Pb6SeS5 (C2/m), +0.75% biaxial strain parallel to (010) by DFT (PBE) → calculated VBM–CBM gap 0.46 eV
RuAs4 (P2_1/c) by PET-MAD-S 1.6 (machine-learned potential) → G_VRH 73.21 GPa, Young's modulus (Voigt–Reuss–Hill average) 182.8 GPa, Poisson's ratio (Hill) 0.248, longitudinal sound velocity vl (polycrystalline) 5.577 km s⁻¹, aggregate shear-wave velocity VS 3.226 km s⁻¹, ΘD (elastic) 400.1 K
SiGe2N4 (P2_1/m) by DFT (PBEsol) → min. N–1NN distance 1.734 Å, longest center-to-vertex distance in the N coordination polyhedron 1.866 Å
TiPtS2Se2 (P2/m) by r²SCAN+D3(BJ)-ATM → reciprocal of the direction-averaged inverse hole effective mass 0.474 m_e
trigonal Te (P3121), +2.4% uniaxial strain along [1-100], other dimensions held by DFT (PBEsol) (remark: doubtful: the gap is so narrow that the bands may be crossed or inverted) → calculated VBM–CBM gap 0.02 eV; vs experimental value: Te (P3121): band gap = 0.34 eV (at 10 K, by optical absorption, on a single crystal)
Li2La2Ti3O10 (I4/mmm), -1% biaxial strain in the (110) plane by PET-OMat-S (machine-learned potential) → strain energy Es 1.670 meV atom⁻¹, average in-plane normal stress (+ tensile, − compressive) -2.257 GPa
Cu2WS2Se2, sheet by DFT (PBE) → reciprocal of the direction-averaged inverse hole effective mass 0.520 m_e
SrPt5 (P6/mmm) by AM05 → density of states within about 0.2 eV of the Fermi energy 0.588 states/eV per atom
HfTa4C5 (Immm), uniaxial strain ∥ [001]: +0.5% by r2SCAN meta-GGA → lattice parameter a 3.173 Å, b 4.499 Å, unit-cell parameter c 15.97 Å, mass density 14.02 g/cc, mean NN distance 2.238 Å, min. C–1NN distance 2.232 Å
Mo2WO9 (P-3m1), 2.5 GPa by HSE06 hybrid DFT → calculated direct band gap 1.306 eV
CoNi2Si6 (I4/mmm), 6 GPa by LAK → calculated VBM–CBM gap 0.00 eV
BeCdNCl (P3m1), 20 GPa by DFT (PBEsol) → lattice parameter a 3.319 Å, unit-cell parameter c 5.709 Å, mass density 5.211 g/cc, mean NN distance 1.786 Å, min. Cd–1NN distance 2.072 Å, longest center-to-vertex distance in the Cd coordination polyhedron 2.072 Å